## In2AlAs2Sb (P3m1, trigonal), under 3 GPa
r2SCAN meta-GGA results
volume: 27.4 Å³ per atom

## anti-CdCl2-type Cs2O, -1.2% (0001) biaxial strain
DFT (PBE) results
volume: 37.5 Å³ per atom
expt.: unstrained Cs2O (R-3m): volume = 33.10 Å³/atom (diffraction)

## La4AgAuCu2Se8 (P2, monoclinic), +1.5% uniaxial strain parallel to [010]
DFT (PBEsol) results
volume: 23.5 Å³ per atom

## Gd3Sm2Si10 (P6/mmm, hexagonal)
PBE+U results
volume: 19.8 Å³ per atom

## CrMoCSi (R3m, rhombohedral)
SevenNet-l3i5 (machine-learned potential) results
volume: 12.0 Å³ per atom

## Ta3VO10 (Pm, monoclinic), +1% (001) biaxial strain
SevenNet-0 (machine-learned potential) results
volume: 13.9 Å³ per atom

## MgCdZn2O4 (P3m1, trigonal), ordering with P3m1 symmetry, 10% of pairs unlike
DFT-LDA results
volume: 12.6 Å³ per atom

## SiC (P-6m2)
DFT (PBE) results
volume: 9.1 Å³ per atom
expt.: SiC (24-layer polytype, R3m): volume = 10.37 Å³/atom (diffraction)

## ordered Sn0.5Ge0.5 (P63mc, hexagonal)
DFT (PBE) results
volume: 30.0 Å³ per atom

## Ag2CuSn (P-6m2), at 8 GPa
DFT (PBEsol) results
volume: 16.3 Å³ per atom

## HfIr2TiO8 (Pm, monoclinic), under 8 GPa
DFT (PBEsol) results
volume: 10.7 Å³ per atom

## PdNi3SiGe3 (Pm, monoclinic), +1.2% uniaxial strain parallel to [100]
DFT-LDA results
volume: 13.3 Å³ per atom

## Heusler LiPd2Ge (Fm-3m)
WC results
volume: 13.7 Å³ per atom

## WGa2 (P63/mmc, hexagonal)
MACE-MPA-0 (machine-learned potential) results
volume: 16.4 Å³ per atom

## LaScO3 (P3m1), at 16 GPa
DFT (PBEsol) results
volume: 12.3 Å³ per atom
expt.: LaScO3 (Pnma) at ambient pressure: volume = 13.31 Å³/atom (diffraction)

## HfSi (Cmmm, orthorhombic)
DFT-LDA results
volume: 16.6 Å³ per atom
expt.: HfSi (Pnma): volume = 16.97 Å³/atom (diffraction)

## Lu2TaNbO8 (P2, monoclinic), -0.75% uniaxial strain parallel to [100]
DFT (PBE) results
volume: 12.2 Å³ per atom

## trigonal Te (P3121, trigonal), +3% uniaxial strain parallel to [1-100]
PBE+D3(BJ) results
volume: 32.5 Å³ per atom
expt.: unstrained Te (P3221): volume = 33.77 Å³/atom (diffraction)

## L10 FePd
DFT (PBEsol) results
volume: 13.2 Å³ per atom

## MgTi2O4 (Fd-3m)
r2SCAN meta-GGA results
remark: doubtful
volume: 10.9 Å³ per atom

## ordered MoS1.75Se0.25 (Cm, monoclinic), +1.6% (100) biaxial strain
GFN1-xTB (tight binding) results
remark: doubtful: it relaxed to a cell whose proportions differ from the given one's by over 8%
volume: 18.7 Å³ per atom

## Fe2NiPtB4 (Pm, monoclinic)
DFT (PBEsol) results
volume: 8.4 Å³ per atom

## TiO2 (P3121)
DFT-LDA results
volume: 19.3 Å³ per atom
expt.: TiO2 (P42/mnm): volume = 10.40 Å³/atom (diffraction)

## Ba2ZrTiO6 (P4/mmm, tetragonal)
MACE-MPA-0 (machine-learned potential) results
volume: 14.3 Å³ per atom

## KYAg10 (P6/mmm, hexagonal), +1.6% uniaxial strain parallel to [1-100]
PET-OMAD-S (machine-learned potential) results
volume: 20.3 Å³ per atom

## Li4Au2AlPb (R3m, rhombohedral)
DFT (PBE) results
volume: 16.9 Å³ per atom

## MoSSe (P63mc)
GFN1-xTB (tight binding) results
remark: doubtful: it relaxed to a cell whose proportions differ from the given one's by over 8%
volume: 18.9 Å³ per atom

## CdSnF6 (R-3, rhombohedral), +4.5% (0001) biaxial strain
DFT-LDA results
remark: doubtful: it relaxed to a cell whose proportions differ from the given one's by over 8%
volume: 13.9 Å³ per atom
expt.: unstrained CdSnF6 (R-3): volume = 15.06 Å³/atom (diffraction)

## L12 Ni3Al
DFT (PBEsol) results
volume: 10.9 Å³ per atom

## cryolite-type Na3LuF6 (P21/c, monoclinic)
DFT (PBE) results
volume: 14.8 Å³ per atom

## HfVO4 (Pmmn), at 8 GPa
BLYP results
volume: 10.4 Å³ per atom

## YIn2AlO6 (R3, rhombohedral), +0.8% uniaxial strain parallel to [0001]
DFT (PBE) results
volume: 12.6 Å³ per atom